Tl<sub>2</sub>Cu<sub>6</sub>Se<sub>3</sub>S (#8)
functional: PET-OMat-S (machine-learned potential)
volume: 19.6 Å³/atom

InAl<sub>2</sub>NSb<sub>2</sub> (#8)
functional: r2SCAN
volume: 22.9 Å³/atom

BaPdSnSi<sub>2</sub> (#107)
functional: HSE06
volume: 22.3 Å³/atom

Y<sub>6</sub>Sb<sub>3</sub>Te<sub>2</sub>Se (#12)
functional: HSE06
volume: 28.4 Å³/atom

rhombohedral BaTiO<sub>3</sub>
functional: PBEsol
volume: 12.7 Å³/atom
lab value: volume 12.83 Å³/atom (diffraction)

B3PAsSb (P3m1), -2.25% biaxial strain in the (0001) plane
functional: HSE06
volume: 13.7 Å³/atom

Rh<sub>3</sub>IrAl<sub>4</sub> (#123)
functional: MACE-MPA-0 (machine-learned potential)
volume: 13.5 Å³/atom

cubic BaPbO<sub>3</sub> (#221)
functional: PBEsol
volume: 15.7 Å³/atom
lab value: BaPbO3 (C2/m): volume 15.47 Å³/atom (diffraction)

TaPdTe<sub>3</sub>S (#156)
functional: BEEF-vdW
volume: 26.1 Å³/atom

PbMgC<sub>2</sub>O<sub>6</sub> (#148)
functional: PBEsol
volume: 11.6 Å³/atom

ScNiAl (#189)
functional: PBEsol
volume: 15.5 Å³/atom

Se<sub>5</sub>S<sub>3</sub> (#1)
functional: r2SCAN+D3(BJ)
volume: 27.8 Å³/atom

NbZnIn<sub>2</sub> (#123)
functional: LDA
volume: 17.8 Å³/atom

ZrSn<sub>2</sub>S<sub>4</sub>Se<sub>2</sub> (#156), +3% strain applied along the [11-20] axis
functional: optB88-vdW
volume: 24.8 Å³/atom

SiSTe (#166), +0.75% (0001) biaxial strain
functional: HSE06+D3(BJ)
volume: 21.2 Å³/atom

NaO<sub>3</sub> (#4), at a pressure of 10 GPa
functional: optB88-vdW
remark: doubtful: the cells may differ in a second way, such as a distortion that only some of them made, so their differences needn't come from the stated change
volume: 10.1 Å³/atom
lab value: NaO3 (Imm2) at ambient pressure: volume 13.33 Å³/atom (diffraction)